Calculated properties

- L12 PdCu3 (space group Pm-3m): DFT-HSE06 volume 12.8 Å³ per atom; vs lab value: volume 12.56 Å³/atom (diffraction)
- rhombohedral Sc-Rh-Al compound ScRh4Al3 (space group R-3m): HISS computed band gap 0.00 eV
- monoclinic Sb2SSeTe (space group C2/m), -2% biaxial strain parallel to (100): vdW-DF2 computed band gap 0.15 eV
- tetragonal Co-Pt-Zn compound CoPt5Zn4 (space group P4/mmm): rVV10 orbital moment of the most magnetic element 0.102 μB, Poisson's ratio (Hill average) 0.335, longitudinal speed of sound in a polycrystal 4.213 km/s, transverse speed of sound in a polycrystal 2.098 km/s, elastic Debye temperature 285.8 K
- Tm2PdPtP2 (space group P-4m2): DFT-HSE06 magnetic moment 0.67 μB per atom
- orthorhombic SnPb2STe2 (space group Imm2): DFT-r2SCAN volume 31.5 Å³ per atom
- Zr3Ir2Cu (space group Cmmm), -4.5% uniaxial strain along [001], other dimensions held: DFT-r2SCAN mean distance to the nearest neighbour 2.780 Å, shortest distance from Cu to its first shell of neighbours 2.769 Å, longest distance from Cu to its first shell of neighbours 2.792 Å
- orthorhombic CaLaY2Te4 (calcium lanthanum yttrium telluride) (space group Imma), ordering with Imma symmetry, 62% of pairs unlike: DFT-PBEsol bulk modulus 59 GPa
- monoclinic IrSnTe4 (iridium tin telluride) (space group C2): DFT-HSE06 computed band gap 0.00 eV
- Mg2PbZnTe4 (space group Pm): DFT (LDA) computed band gap 0.58 eV
- trigonal Ge6SiC (space group P3m1), -2.4% biaxial strain parallel to (0001): DFT-r2SCAN strain normal to the (0001) plane 0.812 %
- tetragonal Y-Ag-Ga compound YAg2Ga2 (space group I4/mmm), at 10 GPa: DFT-PBEsol volume 17.5 Å³ per atom